DFT results

Formula & Symmetry & Functional & Computed band gap [eV] & expt. \\
\hline
BiMgBa$_{2}$Sb & Pmc2$_{1}$ & HSE06 & 1.04 & - \\
patronite VS$_{4}$ & C2/c & r²SCAN+rVV10 & 1.37 & band gap = 1.0 eV (approximate) \\
TeO$_{2}$F$_{2}$ & R-3c & HSE06 & 3.68 & - \\
Cu2SiSe3 & Imm2 & HSE06 with spin-orbit coupling & 0.49 & - \\
K3Y(BO3)2 & Pnnm & HSE06 & 4.87 & - \\
orthorhombic Ba$_{2}$SiO$_{4}$ & Pnma & HSE06 & 6.42 & - \\
tungstenite (WS$_{2}$) & P6$_{3}$/mmc & HSE06 & 1.60 & band gap = 1.35 eV (2H, bulk) \\
VRhO$_{4}$ & P2/c & HSE06 & 0.71 & - \\
Cs2BeF4 & Pnma & r2SCAN & 7.85 & - \\
Fe$_{2}$NaAs$_{2}$ & I4/mmm & r2SCAN & 0.00 & - \\
InOH & Pmn2$_{1}$ & HSE06 & 0.15 & - \\
RbBeSbF6 & P21 & HSE06 & 6.77 & - \\
MnMgSi & P4/nmm & HSE06 & 0.00 & - \\
MoZnO$_{4}$ & P3$_{1}$21 & HSE06 & 5.56 & MoZnO4 (wolframite, P2/c): band gap = 3.22 eV \\
BeLiRbF$_{4}$ & P6$_{3}$ & evGW0 & 12.62 & - \\
Cs$_{3}$NbO$_{6}$ & P1 & r2SCAN & 3.53 & - \\
CdTe & - & HSE06+D3 & 1.67 & band gap = 1.49 eV (300 K) \\
LaKTe$_{2}$ & R-3m & DD-r²SCANH with spin-orbit coupling & 2.45 & - \\
CuMn$_{3}$Li$_{2}$P$_{3}$ & Pmmn & r2SCAN & 0.31 & - \\
IrSBr & Pmmn & HSE06 & 1.12 & - \\
InBiTlF$_{7}$ & Cm & HSE06 & 3.70 & - \\
Zn$_{2}$PN$_{3}$ & Imm2 & r2SCAN & 1.96 & Zn2PN3 (Cmc21): band gap = 4.2 eV (powder, N K-edge X-ray emission and absorption spectroscopy) \\
ordered Hg$_{0.25}$Cd$_{0.75}$Te & P-43m & G0W0 with spin-orbit coupling & 0.99 & Hg0.25Cd0.75Te (alloy, F-43m): optical gap = 1.03 eV (film, electrodeposited, annealed at 300 C, optical absorption) \\
SnFeNa$_{2}$S$_{4}$ & I-4 & HSE06 & 2.41 & NaSn0.5Fe0.5S2 (alloy, trigonal, R-3m): band gap = 1.5 eV (powder) \\
Rb$_{2}$GeI$_{2}$Cl$_{4}$ & I4/mmm & r²SCAN+rVV10 & 0.90 & - \\
TlCoCl3 & Pnma & r²SCAN+U & 3.05 & - \\
FeO$_{2}$H$_{2}$F & P1 & HSE06 & 4.26 & - \\
BeF$_{2}$ & Immm & r2SCAN & 8.77 & - \\
GaAuTh & P6$_{3}$mc & r2SCAN & 0.00 & - \\
Tl$_{4}$CsCl$_{5}$ & R-3m & HSE06 & 3.57 & - \\
CuI & P-3m1 & HSE06 & 2.95 & CuI (F-43m): band gap = 3.12 eV \\
Lu$_{2}$NaHF$_{6}$ & I-4 & HSE06 & 5.38 & - \\